| crystal | symmetry | system | functional | remark | result | measured |
|---|---|---|---|---|---|---|
| trigonal SnGe (tin germanide) | #156 | ε_biax = +2.4% in the (0001) plane | GFN1-xTB (tight binding) | - | strain energy per atom 9.108 meV per atom; half-trace of the in-plane stress tensor (compression negative) 2.011 GPa | - |
| monoclinic BaSn3O4 (barium tin oxide) | #8 | - | DFT (LDA) | - | calculated minimum direct energy gap 0.882 eV | - |
| rhombohedral BVCSn | #160 | - | PET-MAD-S 1.6 (machine-learned potential) | doubtful: it includes the strain energy of another functional's geometry | E_f 0.24 eV per atom | - |
| CdZnCl4 | - | sheet, on the lattice of MgZnCl4 | hybrid DFT (HSE06) | - | calculated E_gap 5.78 eV | - |
| tetragonal La2PbS4 (lanthanum lead sulfide) | #122 | ε = +3% along [110], all other strain components zero | DFT-PBE | doubtful | effective mass of electrons 0.56 m_e | - |
| cubic Ta-W compound Ta7W | #229 | ε_biax = +4.5% in the (001) plane | MACE-MPA-0 (machine-learned potential) | - | strain energy per atom 42.22 meV per atom; half-trace of the in-plane stress tensor (compression negative) 7.376 GPa | - |
| rutile GeO2 | P42/mnm | - | RPBE | - | mean atomic volume 10.0 Å3/atom | volume 9.22 Å³/atom (diffraction) |
| gallium(II) sulfide | - | two-dimensional structure | DFT-PBEsol | doubtful | mean nearest-neighbour distance 2.327 Å; average S-site bond length (3 nearest neighbors) 2.327 Å | - |
| rhombohedral InGaO3 (indium gallium oxide) | #148 | ε_biax = +1.2% in the (0001) plane | DFT-PBE | - | cell parameter a 5.369 Å; c-axis lattice parameter 14.17 Å; crystal density 6.548 g cm⁻³; mean nearest-neighbour distance 2.026 Å; minimum distance from In to its nearest neighbors 2.146 Å; longest In–neighbour distance in the first coordination sphere 2.312 Å | - |
| rhombohedral HfZrN2 (hafnium zirconium nitride) | #166 | - | DFT-PBE | doubtful: it includes the strain energy of another functional's geometry | relative energy vs. P-3m1 ordering -7.062 meV per atom | - |
| tetragonal RbPbI2Br | #123 | pressure: 3 GPa | PET-OMAD-S (machine-learned potential) | - | mean atomic volume 40.3 Å3/atom | - |
| antifluorite magnesium plumbide | - | - | DFT-PBEsol | - | crystal density 5.359 g cm⁻³; mean nearest-neighbour distance 2.953 Å; cell parameter a 6.819 Å; average Pb-site bond length (8 nearest neighbors) 2.953 Å | density 5.1 g/cm³ (antifluorite), a = 6.81 Å (anti-fluorite, 298 K) |